With RPBE//rev-vdW-DF2, we obtain for *CH2CH + *O → *CH2C + *OH on Rh(211) (remark: not checked against measurements) a reaction energy with each species adsorbed separately of -0.23 eV. With transition-state theory on r²SCAN+rVV10 (no better than guessing on published processes), we obtain for the initial uptake of (2,4-dimethylpentadienyl)(ethylcyclopentadienyl)ruthenium after the inhibitor pyridine (100 Pa; a layer with a one-molecule gap in each cell wherever it stays) on clean TiN(100) vs. a-SiO2 with 4.1 OH/nm² (partial pressure of the precursor: 10 Pa) (remark: this method missed its lab check on sticking probabilities; first steps on ideal surfaces, not a film's selectivity; one patch of a glass that a learned potential made; the limits are for a further step that takes 1 s or no time; the slab has a lower form; this approach missed its lab check on selectivity; uptake on SiO2 is rough; uptake on TiN(100) may be too low) a log₁₀ of uptake rate on TiN(100) over SiO2 (lower limit, 150 °C) of -71.8 and an upper end of the estimated range of log10 of the TiN(100)-to-SiO2 uptake rate ratio at 150 °C of -64.1. Calculations on the gas-phase dissociative electron attachment e⁻ + BCl(OiPr) → B(OiPr) + Cl⁻ with ωB97M-V//ωB97X-D3(BJ) (remark: not checked against measurements) yield an Eth (thermochemical, 0 K) of -0.55 eV. Calculations on an O atom (bonded to 1 Ga and 3 Zn at 1.96 to 2.08 Å) in low-density a-InGaZnO4 model with ρ = 4.75 g·cm⁻³ (pristine, quenched model 4) with LAK on r²SCAN geometries (remark: such values missed their lab check; a learned potential made the glass) yield a ¹⁷O quadrupole coupling constant (C_Q) of 1.46 MHz. Calculations on the reactant complex of the gas-phase reaction MoO2Br2 + cyclo[NHSiH2NHSiH2] → MoO2(cyclo[NSiH2NHSiH2])Br + HBr (singlet; second reactant: a molecular model of a silazane ring of two Si; surface modeled: silicon nitride) with r²SCAN-D4//ωB97X-D3(BJ) (remark: not checked against measurements; a structure keeps a stray imaginary mode) yield an enthalpy relative to the separated reactants at 298 K of -48.2 kJ/mol. With r²SCAN, we obtain for Ge [#227] ([111] tensile test at a constant confining pressure of 8 GPa, other stresses relaxed, stress and strain measured from the hydrostatically compressed state) a spacing of the Ge-Ge neighbours stretched most by the load at 0% strain in tension of 2.387 Å, a spacing of the Ge-Ge neighbours stretched most by the load at 1% strain in tension of 2.399 Å, a spacing of the Ge-Ge neighbours stretched most by the load at 2.5% strain in tension of 2.419 Å, a spacing of the Ge-Ge neighbours stretched most by the load at 5% strain in tension of 2.456 Å, a spacing of the Ge-Ge neighbours stretched most by the load at 7.5% strain in tension of 2.498 Å and a spacing of the Ge-Ge neighbours stretched most by the load at 10% strain in tension of 2.541 Å. Calculations on LaPtSi2 [#63] (after r2SCAN structural relaxation, unit cell with c < a < b) with HSE06 + Boltzmann transport with a constant mean free path (remark: not checked against measurements) yield a transverse orbital magnetoresistance Δρ/ρ at Bλ = 100 T nm (averaged over three axes) of 2.1 %, a transverse orbital magnetoresistance Δρ/ρ at Bλ = 1000 T nm (averaged over three axes) of 44 %, an orbital Δρ/ρ (B ∥ I, three-axis average, Bℓ = 100 T nm) of 0.84 % and an orbital Δρ/ρ (B ∥ I, three-axis average, Bℓ = 1000 T nm) of 14 %. With r²SCAN, we obtain for an O atom (bonded to 1 In, 1 Ga and 1 Zn; 2.51 Å from the defect) at interstitial H (charge -1; as H on metal; nearest metals In at 1.8 Å, Ga at 1.9 Å, In at 2.8 Å, In at 3.0 Å and In at 3.2 Å) in amorphous In-Ga-Zn oxide (In:Ga:Zn = 3:1:1) (remark: not checked against measurements; a learned potential made the glass; usually not the lowest form at this charge; without the cell's charged background, about 0.2 eV higher per unit of positive charge; with the core hole its sign may differ) an O 1s XPS binding energy shift (initial-state approximation) referenced to the mean of all O sites in the defect-free film of -0.53 eV and an initial-state oxygen 1s core-electron binding energy minus that of the same atom without the defect of -0.13 eV. Calculations on TiAl3-type TaPd3 with RPBE yield a lattice parameter a of 3.9539 Å and a lattice parameter c of 8.1225 Å. When it is measured, a = 3.88, c = 7.978 Å (diffraction). Calculations on the gas-phase reaction ZrCl4 + H2S → ZrCl3(SH) + HCl with r²SCAN-D4//PBE0-D3(BJ) (remark: not checked against measurements) yield an enthalpy of reaction at 298 K of 64.7 kJ/mol. Calculations on the gas-phase dissociation Zn(NEt2) → Zn + NEt2 with ωB97M-V//ωB97X-D3(BJ) (remark: not checked against measurements) yield a bond dissociation energy at 0 K of 0.39 eV. Calculations on cleavage through a sheet of interstitial N in the (10-10) plane of AlN [P63mc] (wurtzite structure, 1.62 N per nm² or 1 per 4 primitive cells of the plane, neutral cell, cut between atomic planes 1.79 Å apart, with Al and N outermost on both sides) with r²SCAN (remark: not checked against measurements) yield a change in unrelaxed cleavage energy per N atom with respect to the pristine crystal of -0.02 eV, a maximum traction under rigid separation of 44.8 GPa and a change in peak cohesive stress (σ_max − σ_max,pure)/σ_max,pure of 0.6 %.